r2SCAN+rVV10 gives Ba3N4 (space group Immm, orthorhombic) a width of the transparency window above the lowest plasmon of 0.00 eV, a photon-energy span of the hyperbolic band of 0.22 eV, a C* (CIE L*C*h) of 25, a lightness in CIE L*a*b* colour space of 56, a redness (a*) of -3 and a CIELAB b* of 25.

r2SCAN, for the best-conducting or the mean polarisation predicts that MoPt2 (space group Immm, orthorhombic) has an energy ħω_pl of the lowest plasma resonance (highest-conductivity or mean polarisation) of 12.70 eV.

r2SCAN+rVV10 gives CoSn3PO4 (space group R3m, rhombohedral) a net spin moment of 0.00 μB per atom.

anisotropic Eliashberg theory in PBEsol predicts that Zr3Zn (space group Pm-3m, cubic) has a superconducting critical temperature Tc (anisotropic Migdal–Eliashberg) of 1.0 K.

PBEsol gives LiIrSb (space group F-43m, cubic) a net spin moment of 0.00 μB per atom.

PBEsol predicts that CsScO2 (space group I-42d, tetragonal) has a high-frequency dielectric constant ε∞ of 3.57, a lowest optical phonon frequency at Γ of 54 1/cm, a highest phonon frequency at Γ with the non-analytical term correction of 745 1/cm and an average polar-mode frequency ⟨ω⟩ of 75 1/cm.

r2SCAN+rVV10 gives PdPt2S6 (space group P-3m1) a net spin moment of 0.00 μB per atom.

HSE06 gives Ruddlesden-Popper strontium orthotitanate (space group I4/mmm, tetragonal) a calculated band gap Eg of 3.54 eV. Measurements on it find a band gap of 3.52 eV (powder, 295 K, diffuse reflectance).